We ran HISS on C (space group Fd-3m) (+1.12% shear strain between [001] and [110]) and found that its calculated band gap is 6.08 eV. In experiments on unstrained C (diamond, Fd-3m), the band gap is 5.5 eV (298 K).
When MgZrSe₂ (space group P6₃/mmc, No. 194) is calculated with r²SCAN, the calculated band gap is 0.51 eV.
We ran HSEsol on AuCu₂SbS₄ (space group I4̄2m, No. 121) (uniaxial [001] strain of +2%) (remark: doubtful) and found that its calculated smallest direct gap is 0.486 eV.
When Nb₂GaP (space group R3̄m, No. 166) is calculated with r2SCAN+SOC, the formation energy is -0.50 eV/atom.
We ran BEEF-vdW on antiperovskite Co₃InN (remark: without LO-TO splitting) and found that its highest zone-center phonon is 496 cm-1.
We ran HSE12s on Pb₂Ge₃C (space group Cm, No. 8) (same cell size and shape as Sn₂Ge₃C) and found that its calculated band gap is 0.00 eV.
When Pb₂Zn₃S₂Te₃ (space group R3m, No. 160) is calculated with r2SCAN+rVV10, the formation energy is -0.48 eV/atom.
We ran WC on NaIrSe₂ (space group R3̄m, No. 166) and found that its calculated smallest direct gap is 0.757 eV.
When IrCu (space group P4/nmm) is calculated with MN12-SX, the calculated band gap is 0.00 eV.
We ran PBEsol on AgGaS2 (space group C2/m) (remark: doubtful: it relaxed to a cell whose proportions differ from the given one's by over 8%) and found that its mean electronic relative permittivity is 8.618 and its long-wavelength refractive index (mean over directions) is 2.936. In the lab, AgGaS2 (chalcopyrite, I-42d) shows an electronic permittivity of 5.7 and a refractive index of 2.4 (mid-infrared).
When SnTe (space group R3m) is calculated with PBEsol, the volume is 31.1 Å³/atom. Measurements on SnTe (Fm-3m) find a volume of 31.11 Å³/atom (diffraction).
When Ga₃NP₂ (space group Imm2, No. 44) is calculated with PBEsol, the formation energy is -0.35 eV/atom.
We ran r²SCAN on Hf₂RuNi (space group P4/mmm, No. 123) and found that its volume is 16.4 Å³/atom.
When SrRhO3 (space group Imma) is calculated with r²SCAN, the magnetic moment is 0.20 μB/atom.
When ordered Ga₀.₂₅Al₀.₇₅As₀.₅Sb₀.₅ (space group Cm, No. 8) is calculated with PBEsol, the volume is 25.8 Å³/atom.
We ran PBEsol on ordered In₀.₅Ga₀.₂₅Al₀.₂₅Sb₀.₇₅P₀.₂₅ (space group Cm, No. 8) and found that its formation energy is -0.12 eV/atom.